formula & space group & case & method & remark & bulk modulus K [GPa] & measured \\
\hline
Cd6SSe2Te3 & P3m1, #156 & - & Stillinger-Weber (force field) & - & 48 & - \\
Ba2FeNbO6 & P4/mmm & - & PET-OMat-S (machine-learned potential) & not the ground state & 139 & - \\
CdZn2STe2 & Cm & - & Stillinger-Weber (force field) & - & 68 & - \\
ZnSnO3 (zinc metastannate) & Pca21, #29 & - & MACE-MPA-0 (machine-learned potential) & - & 148 & - \\
IrNi3 & Pmm2, #25 & - & PBEsol & - & 255 & - \\
Ga4PAsSb2 & Cm, #8 & - & MACE-MPA-0 (machine-learned potential) & - & 56 & - \\
auricupride (AuCu3) & - & - & r²SCAN & - & 163 & bulk modulus = 152 GPa \\
NbCrMo & P3m1, #156 & - & MACE-MPA-0 (machine-learned potential) & - & 243 & - \\
GaN (gallium(III) nitride) & - & on the lattice of AlN & MACE-MPA-0 (machine-learned potential) & - & 226 & unstrained GaN (hexagonal, P63mc): bulk modulus = 188 GPa \\
Ti2N2ClBr & Pmm2, #25 & - & PBE+D3(BJ) & - & 47 & - \\
SnGeS2 & P4/mmm & - & PET-OMat-S (machine-learned potential) & - & 51 & - \\
In2GaAlO6 & Cm, #8 & - & PBE & - & 101 & - \\